DFT results

compound; symmetry; system; functional; remark; highest optical phonon frequency at Γ [1/cm]; measured
Sn2InCuO6; Pmm2; -; MACE-MPA-0 (machine-learned potential); without LO-TO splitting; 606; -
AlF3; Pm-3m; -1.5% uniaxial strain along [001]; DFT-PBEsol; without LO-TO splitting; 730; -
AlRuLa2O6; Fm-3m; -; MACE-MPA-0 (machine-learned potential); without LO-TO splitting; 712; -
ScAg; P4/nmm; -; DFT-r2SCAN; without LO-TO splitting; 209; -
WV4CN4; P3m1; -; PET-OMat-S (machine-learned potential); without LO-TO splitting; 711; -
SrPbHfTiO6; Pmmm; -; MACE-MPA-0 (machine-learned potential); without LO-TO splitting; 772; -
ZnCo2C; Fm-3m; -; MACE-MPA-0 (machine-learned potential); without LO-TO splitting; 294; -
NiCoGeSi; Pmn21; -; SevenNet-l3i5 (machine-learned potential); without LO-TO splitting; 386; -
AgScO3; P63cm; -; MACE-MPA-0 (machine-learned potential); without LO-TO splitting; 582; -
Mo2W2Se7Te; P3m1; -; GFN1-xTB (tight binding); without LO-TO splitting; 309; -
NiAs-type SnCu; P63/mmc; -; DFT-PBEsol; without LO-TO splitting; 249; -
ZnGeN2; R3m; -1.6% biaxial strain in the (0001) plane; DFT-PBEsol; without LO-TO splitting; 783; unstrained ZnGeN2 (Pna21): highest zone-centre phonon = 785.9 cm⁻¹ (single crystal, polarized micro-Raman)